DFT results

crystal & symmetry & theory & formation energy [eV per atom] & expt. \\
\hline
CeInSiS4 & P-1 & r²SCAN+rVV10 & -1.30 & - \\
orthorhombic Ca₄InSi₃ & Pmm2 & r²SCAN & -0.57 & - \\
rhombohedral RhPd₃Pt₃ & R3̄ & r²SCAN & -0.01 & - \\
rhombohedral Sr₃N₂ (strontium nitride) & R3̄c & r²SCAN & -0.65 & Sr3N2 (phase not stated): formation enthalpy = -394 kJ/mol (298 K) \\
tetragonal FePt₉Ga₂ & P4/mmm & r²SCAN & -0.41 & - \\
ScZnGa & P63/mmc & r²SCAN & -0.58 & - \\
orthorhombic Eu₂FeSbO₇ & Imma & r²SCAN+U & -2.50 & - \\
monoclinic Sc₃Ga₂Al₄ & C2/m & r²SCAN & -0.55 & - \\
orthorhombic Rb₂TiSe₃ & Cmcm & r²SCAN+rVV10 & -1.47 & - \\
CaPdAl6 & P4/mmm & r²SCAN & -0.41 & - \\
Co2HfIn & P4/mmm & r²SCAN & -0.21 & - \\
La2Mg3Sn4 & Cmce & r²SCAN & -0.57 & - \\
monoclinic Rb₃ThCl₇ & Cm & r²SCAN+rVV10 & -2.44 & - \\
cubic Cs₂PuCl₆ (dicesium hexachloroplutonate) & Fm3̄m & r²SCAN+U & -2.25 & Cs2PuCl6 (P-3m1): formation enthalpy = -1982 kJ/mol (298.15 K, selected value of the NEA critical review) \\
cubic VRuIrAl & F4̄3m & r²SCAN & -0.74 & - \\
orthorhombic Cs₂CoMnS₄ & Fddd & r²SCAN+rVV10 & -1.06 & - \\
tetragonal Na₅Tb₄Si₄O₁₆F & I4̄ & r²SCAN & -3.21 & - \\
SrCeCuTe3 & Cmcm & r²SCAN+rVV10 & -1.42 & - \\
Rb3AgSe2 & R-3c & r²SCAN+rVV10 & -1.03 & - \\
triclinic Ni₇Rh₂Cu & P1̄ & r²SCAN & 0.02 & - \\
monoclinic Sc₂Zr₃Ni₄ & P2₁/c & r²SCAN & -0.34 & - \\
tetragonal CaPdCuSi₂ & I4̄m2 & r²SCAN & -0.61 & - \\
triclinic NH₄Sb(PO₄)F·H₂O & P1̄ & r²SCAN+rVV10 & -1.44 & - \\
K2ZnZr2F12·6H2O & P21/c & r²SCAN & -2.31 & - \\
tetragonal SrAg₂Al₂ & I4/mmm & r²SCAN & -0.24 & - \\
BaSrCdAs2 & Cmc21 & r²SCAN+rVV10 & -1.18 & - \\
orthorhombic FeGeF₄ & Pmn2₁ & r²SCAN+U & -2.26 & - \\
tetragonal Ca₂Pt₅Si₂ & P4/mmm & r²SCAN & -0.97 & - \\
orthorhombic MgCoBO₄ & Pnma & r²SCAN+U & -2.34 & - \\
trigonal Y₂Au₄In₃ & P3̄m1 & r²SCAN & -0.64 & - \\
PdAu2O4 & P4/ncc & r²SCAN & -0.30 & - \\
tetragonal AuAlSe₂ & I4̄2m & r²SCAN+rVV10 & -0.55 & - \\